DFT results

Crystal, Symmetry, Case, Theory, Remark, Result, experimental value
SnSSe, No. 9, -, r2SCAN, -, calculated E_gap 1.9 eV, "SnSSe (alloy, P-3m1): band gap 1.59 eV (nanostructure, diffuse reflectance)"
Ga3InBSb5, No. 160, -, r2SCAN+SOC, -, average volume per atom 28 Å³/atom, -
lead metastannate, No. 62, -, r2SCAN, without LO-TO splitting, highest phonon wavenumber at q = 0 (without LO–TO splitting) 739 cm⁻¹, -
Ga4InP2As3, No. 160, ε_biax = +1.2% in the (0001) plane, PBEsol, -, min. optical phonon freq. at Γ (imag. as negative) 41.21 cm⁻¹, -
MoSi2-type PdTi2, -, ε_biax = -1.5% in the (110) plane, PET-MAD-S 1.6 (machine-learned potential), -, min. optical phonon freq. at Γ (imag. as negative) 163.3 cm⁻¹, -
CsHHfF6, P1, -, HSE12, -, average volume per atom 20 Å³/atom, -
CuAgZn, No. 156, -, LDA, -, calculated E_gap 0.0 eV, -
Pb3ZnMg2Se3Te3, No. 8, in the Mg2ZnCd3Se3Te3 lattice, PBEsol, without LO-TO splitting, highest phonon wavenumber at q = 0 (without LO–TO splitting) 177 cm⁻¹, -
AlIn2PAs2, No. 8, -, HSE06, -, calculated smallest valence-to-conduction band gap at the same k-point 1.413 eV; mh* (harmonic average over directions) 0.188 m_e, -
V6Pb2BaO18, No. 5, sheared by +3% between the [001] and [010] axes, HSE06, -, calculated smallest valence-to-conduction band gap at the same k-point 4.151 eV; strain energy 0.795 meV per atom; shear stress τ 0.561 GPa, -
In2Sr3As4, No. 12, -, HSE06, -, formation energy -0.9 eV/atom, -
hexagonal La2O3, P-3m1, -, G0W0+BSE, doubtful, binding energy of the lowest Q = 0 exciton 0.530 eV; 589 nm refractive index with excitonic contributions included 2.173, "refractive index 2.03 (at 589 nm, only one index listed)"
AuPtIrMn, No. 47, -, PET-OMat-S (machine-learned potential), not the ground state, incompressibility 179 GPa, -
Mg3Zr, P4/mmm, -, r2SCAN-L, -, formation energy 0.0 eV/atom, -
Cd4STe3, No. 156, -, r2SCAN0, -, calculated smallest valence-to-conduction band gap at the same k-point 2.000 eV, -
AuCu2AsTe4, I-42m, -, HSE06, -, average volume per atom 28 Å³/atom, -
ZrAl4SiO10, No. 38, -, rigid-ion Morse (force field), -, average volume per atom 10 Å³/atom, -
AgYSe2, No. 164, -, r2SCANh, -, calculated E_gap 1.8 eV, -
Al6N5P, No. 157, -, HSE06, -, electron effective mass m* 0.30 m_e, -
NbRh2Cu, P4/mmm, -, HSE06, -, incompressibility 241 GPa, -
Pb3Zn2Te5, No. 119, -, r2SCAN, -, formation energy -0.3 eV/atom, -
InAl2Co6Hf3, No. 71, -, HSE06, doubtful, average volume per atom 15 Å³/atom, -
Sn2AuAg2, No. 156, at 3 GPa, PET-OMat-S (machine-learned potential), "doubtful: the cells may differ in a second way, such as a distortion that only some of them made, so their differences needn't come from the stated change", min. optical phonon freq. at Γ (imag. as negative) 25.15 cm⁻¹, -
CuPSe, Pnma, -, PBEsol, -, average volume per atom 19 Å³/atom, -